Calculated properties

r²SCAN run on MnPd7 [P-6m2] finished: atomic volume = 15.0 Å³ per atom
GGA-PBEsol run on CoGa4N5 [No. 156] finished: atomic volume = 10.9 Å³ per atom
r2SCAN+rVV10 run on ordered ZnSe0.5S0.5 [No. 160] finished: atomic volume = 20.9 Å³ per atom
r²SCAN run on Tm2O3 [No. 167] finished: atomic volume = 13.7 Å³ per atom [measured: Tm2O3 (Ia-3): volume = 14.43 Å³/atom (diffraction)]
r2SCAN+rVV10 run on Zr3Tl [No. 221] finished: atomic volume = 22.1 Å³ per atom
r²SCAN run on ScTi6C3 [No. 166] finished: atomic volume = 14.2 Å³ per atom
GGA-PBEsol run on orthorhombic MnCoGe finished: atomic volume = 12.3 Å³ per atom
HSE run on ordered Ge0.75Si0.25O2 [No. 65] finished: atomic volume = 8.9 Å³ per atom